DFT results

monoclinic SrIrO4 [#8] was studied in r²SCAN, where its theoretical density equals 6.13 g cm⁻³, its energy above the convex hull of competing phases equals 168 meV per atom and its energy of cohesion equals 4.85 eV atom⁻¹.
SiPS [Pnna] was studied in r²SCAN, where its volume per atom equals 22.3 Å³ per atom.
orthorhombic Ca5Ga6O14 [#36] was studied in HSE, where its theoretical band gap equals 4.91 eV.
tetragonal Co7Ni8Ga [#123] was studied in r²SCAN, where its modulus of rigidity equals 88 GPa and its elastic modulus equals 232 GPa.
monoclinic LiCdTiNbO6 [#7] was studied in HSE, where its volume per atom equals 11.0 Å³ per atom.
Experiment gives SrCN2 (R-3m) a volume of 17.12 Å³/atom (293 K, diffraction). orthorhombic SrCN2 [#58] was studied in r2SCAN+rVV10, where its volume per atom equals 16.6 Å³ per atom.
monoclinic HgSi2O5 [#14] was studied in r2SCAN0, where its magnetization M equals 0.00 μ_B/atom.
rhombohedral Ta3N [#167] was studied in r2SCAN, with independent particles, where its thin-film extinction coefficient (k) at λ = 365 nm equals 2.71 and its 365 nm refractive index (RI) of the film equals 2.87.
Ni2Ge [P-62m] (spin-orbit: if heavy) was studied in phonons alone in r2SCAN, at 300 K, where its phonon contribution to the electrical resistivity at 300 K at the r2SCAN level, with any spin-orbit coupling (SOC) correction included equals 15.30 μΩ cm and its electronic mean free path ℓ at T = 300 K from r²SCAN, with any spin–orbit coupling correction included equals 11.0 nm.
Within phonons alone in r2SCAN, at 300 K, rhombohedral ZrTiC2 [#166] is found to have an electron mean free path λ at 300 K (r2SCAN) of 18.5 nm.
monoclinic Al2Ge2O7 [#15] (temperature: 300) was studied in r²SCAN, where its c-axis lattice thermal conductivity at 300 K from the Boltzmann transport equation with r2SCAN equals 11.69 W/(m K).
Within r²SCAN, orthorhombic GaAsO4 [#65] is found to have a mean linear thermal expansion coefficient at 300 K within the full quasi-harmonic approximation (r2SCAN) of 8.7 ppm/°C, a fraction of the positive contribution to thermal expansion canceled by modes with negative Grüneisen parameters at 300 K (r2SCAN) of 0.00 % and a κ_lat/α_linear (r2SCAN, 300 K) of 3.80 MW/m.